Benchmark for matlockite-type BaFBr (P4/nmm)

Lattice constant a: calculated: r2SCAN 4.522 Å; PBEsol 4.455 Å; PBE 4.538 Å | experiment: 4.503 Å (PbFCl type); 4.508 Å
C12: calculated: PBEsol 26.52 GPa; PET-OMAD-S (machine-learned potential) 25.67 GPa; r2SCAN+rVV10 27.9 GPa | experiment: 25 GPa (sound velocities)
C11: calculated: r2SCAN+rVV10 74.4 GPa; PBEsol 70.49 GPa; PET-OMAD-S (machine-learned potential) 64.05 GPa | experiment: 71.3 GPa (sound velocities)